crystal  symmetry  system  expt.  theory  remark  result
PtPdTl  C2/m  -  -  r2SCAN  without LO-TO splitting  ω_max(Γ) 161 cm^-1
Ca2CdZnSe2S2  C2  -  -  r2SCAN  -  electron effective mass m* 0.24 m₀
HfPtSi  F-43m  -  -  r2SCAN  -  electron effective mass m* 1.06 m₀
Ta4TiCN4  P3m1  -  -  PBEsol  -  cell volume per atom 10.6 Å³ per atom
baddeleyite-type NbNO  -  +1% (010) biaxial strain  -  r2SCAN  -  E_strain 3.037 meV/atom; average in-plane normal stress (+ tensile, − compressive) 4.517 GPa
SnGe5  P3m1  -  -  r2SCAN  without LO-TO splitting  ω_max(Γ) 282 cm^-1
Ge3Sn  R3m  -  -  GFN1-xTB (tight binding)  -  cell volume per atom 26.2 Å³ per atom
BaMgNa2V2O8  P-3  -  -  PET-OMAD-S (machine-learned potential)  -  stiffness matrix element C44 32.86 GPa; Voigt-Reuss-Hill Poisson ratio ν_VRH 0.298; longitudinal sound velocity v_l (polycrystalline) 5.465 km s⁻¹; S-wave velocity of the polycrystalline material 2.934 km s⁻¹; Debye temperature Θ_D from the average sound velocity 411.9 K
Fe3Co4Ge  P4/mmm  at a pressure of 8 GPa  -  r²SCAN+rVV10  -  cell volume per atom 11.0 Å³ per atom
CaZrGeO5  C2/c  -0.8% (001) biaxial strain  -  HSE06  -  calculated E_g (direct) 5.749 eV
LiO (lithium peroxide)  P4_2/mnm  at a pressure of 3 GPa  LiO (P63/mmc) at ambient pressure: volume = 8.37 Å³/atom (diffraction)  r2SCAN  -  cell volume per atom 9.1 Å³ per atom
ZnHgSe2  P3m1  lattice fixed to that of CdHgSe2  -  MN12-SX  -  calculated E_g (direct) 0.359 eV